Simulation summary

Calculations on Hg3Cs2I8 in Cm, No. 8 (geometry optimized at the r²SCAN+rVV10 level) with HISS yield a computed band gap of 2.95 eV.
With r²SCAN, we obtain for o-SiP a computed band gap of 1.67 eV. When it is measured, the band gap is 1.71 eV.
Calculations on InBiBa2S5 in Cmc21, No. 36 (geometry optimized at the r²SCAN+rVV10 level) with DD-r²SCANH with spin-orbit coupling yield a computed band gap of 2.43 eV. In the lab, it shows a band gap of 1.55 eV.
With r²SCANh, we obtain for orthorhombic LaInO3 in Pnma a computed band gap of 4.33 eV.